Calculated properties

CaGe4O9 [C2, no. 5]; r²SCAN; volume: 12 Å³ per atom
In3Se2S2 [C2/m]; r2SCAN+rVV10; volume: 24 Å³ per atom
spinel MgRh2O4; HSE; volume: 11 Å³ per atom [experiment: volume = 11.08 Å³/atom (diffraction)]
PaCl5 [C2/c]; rev-vdW-DF2; volume: 30 Å³ per atom [experiment: volume = 30.38 Å³/atom (diffraction)]
SrSi6N8 [Imm2, no. 44]; r²SCAN; volume: 12 Å³ per atom [experiment: volume = 11.64 Å³/atom (diffraction)]
HfCrSi [Pnma, no. 62]; r²SCAN; volume: 16 Å³ per atom
TaTe4I [P-1, no. 2]; r2SCAN+rVV10; volume: 33 Å³ per atom
thortveitite-type scandium pyrogermanate; r2SCAN0; volume: 12 Å³ per atom
La7Sn3N2 [Cmmm, no. 65]; r²SCAN; volume: 28 Å³ per atom
Nd4As3Te [Cmmm, no. 65]; r2SCAN+rVV10; volume: 28 Å³ per atom
MgZnPtO4 [Imma, no. 74]; r²SCAN; volume: 11 Å³ per atom
Mg2V4O9 [C2/c, no. 15]; r²SCAN; volume: 10 Å³ per atom
VWB2 [Amm2]; r²SCAN; volume: 10 Å³ per atom
TaGa2 [Pnma, no. 62]; r²SCAN; volume: 16 Å³ per atom
Ti3Co3Ga [Cmcm]; r²SCAN; volume: 14 Å³ per atom
SrGa2As2 [P21/c, no. 14]; r2SCAN+rVV10; volume: 24 Å³ per atom